First-principles data

| formula | symmetry | case | theory | remark | result | observed |
|---|---|---|---|---|---|---|
| cesium yttrium silver fluoride Cs<sub>2</sub>YAgF<sub>6</sub> | No. 225 | +3% biaxial strain in the (110) plane | DFT (PBE) | - | ρ 4.506 g/cm3; mean NN distance 2.429 Å; shortest Ag nearest-neighbour distance 2.501 Å; distance from Ag to its farthest first-shell neighbor 2.644 Å; (110) out-of-plane strain -3.208 % | - |
| WMoS4 | - | sheet, +0.75% biaxial strain in its plane | DFT (PBEsol) | - | electron effective mass m* 0.38 m₀ | - |
| BaTiO3 | Amm2 | - | DFT-LDA | - | ρ 6.224 g/cm3; mean NN distance 2.072 Å; unit-cell parameter a 3.940 Å; length of lattice vector b 5.615 Å; lattice constant c 5.625 Å; minimum distance from Ti to any other atom 1.878 Å | a = 3.983, b = 5.675, c = 5.692 Å (neutron diffraction, on the paper's own axes); BaTiO3 (P4mm): density = 6 g/cm³ (300 K) |
| indium antimonide | No. 123 | started as P4/mmm | DFT (PBEsol) | - | DOS within ~0.2 eV of E<sub>F</sub> 0.532 states/eV per atom; avg. Fermi velocity v<sub>F</sub> 9.957 10⁵ m/s | - |
| Na<sub>2</sub>FBr | No. 59 | -1.6% biaxial strain in the (100) plane | DFT (PBE) | - | computed minimum direct band gap 3.437 eV | - |
| K5NaSe3 | P-62m | - | PBE+D3 | - | electron effective mass m* 0.25 m₀ | - |
| vanadium(V) oxide | No. 139 | at 16 GPa | DFT (PBEsol) | - | DOS within ~0.2 eV of E<sub>F</sub> 0.261 states/eV per atom | - |
| Sn3Si5 | Cmm2 | +2% uniaxial strain along [100], other dimensions held | DFT (PBEsol) | - | computed energy band gap 0.00 eV | - |
| MoSeTe | P-6m2 | +1% biaxial strain in the (0001) plane | PBE+D3(BJ) | - | frequency of the lowest Γ-point optical mode (negative values denote imaginary frequencies) 30.75 cm⁻¹ | - |
| In3GaSe2S2 | P3m1 | -1.5% biaxial strain in the (0001) plane | PBE+D3(BJ) | - | unit-cell parameter a 3.816 Å; lattice constant c 16.44 Å; ρ 5.096 g/cm3; mean NN distance 2.540 Å; shortest Ga nearest-neighbour distance 2.422 Å; distance from Ga to its farthest first-shell neighbor 2.615 Å | - |
| Li-Au-Sn compound Li<sub>2</sub>AuSn | No. 216 | -2.4% biaxial strain in the (111) plane | SevenNet-l3i5 (machine-learned potential) | - | energy relative to the unstrained structure 5.891 meV per atom; mean in-plane normal stress in the tension-positive convention -2.286 GPa | - |
| 1T-titanium diselenide | - | at 1.5 GPa | DFT-LDA | - | computed energy band gap 0.00 eV | TiSe2 (1T, normal state (1x1x1), P-3m1) at ambient pressure: band gap = 0.07 eV (300 K, earlier equilibrium experiments) |
| boron nitride | No. 194 | started as NiAs type | GFN1-xTB (tight binding) | - | energy relative to the P63/mmc phase 1864 meV per atom | - |
| ordered Ge<sub>1.5</sub>Si<sub>1.5</sub>N<sub>4</sub> | No. 6 | +1.6% biaxial strain in the (001) plane | DFT (PBE) | - | computed minimum direct band gap 2.997 eV | - |
| strontium zirconium tin oxide Sr<sub>3</sub>ZrSn<sub>2</sub>O<sub>9</sub> | No. 25 | - | DFT (r2SCAN) | doubtful | electron effective mass m* 0.30 m₀ | - |
| cobalt platinum boride CoPtB | No. 46 | - | PET-OMat-S (machine-learned potential) | - | formation enthalpy -0.09 eV/atom | - |
| 4H-silicon carbide | No. 186 | started as P63mc (form 1) | DFT (r2SCAN) | - | atomic volume 10.3 Å³ per atom | SiC (24-layer polytype, R3m): volume = 10.37 Å³/atom (diffraction) |
| SrTiO3 | Pm-3m | on the lattice of SrHfO3 | DFT (PBE) | doubtful | m<sub>h</sub>* (harmonic average over directions) 1.347 m₀ | - |
| MgZnO2 | P4/mmm | +1.5% biaxial strain in the (001) plane, other dimensions held | DFT (PBEsol) | without LO-TO splitting | top zone-centre optical mode 492 cm⁻¹ | - |
| lead copper oxide PbCuO<sub>2</sub> | No. 129 | - | rev-vdW-DF2 | - | atomic volume 15.9 Å³ per atom | - |
| sodium bismuth oxide NaBiO<sub>2</sub> | No. 11 | - | DFT (PBE) | doubtful | m<sub>h</sub>* (harmonic average over directions) 2.509 m₀ | - |
| Pt2Ge | Pnma | on the lattice of Co2Ge | PW91 | - | computed energy band gap 0.00 eV | - |
| strontium aluminum hafnium oxide SrAl<sub>2</sub>HfO<sub>6</sub> | No. 155 | on the lattice of BaAl2HfO6 | DFT (PBE) | - | mean NN distance 2.012 Å; average distance from the Sr site to its 12 nearest neighbors 2.741 Å | - |
| Ta<sub>2</sub>Nb<sub>2</sub>CN<sub>3</sub> | No. 12 | - | DFT (PBEsol) | - | formation enthalpy -1.16 eV/atom | - |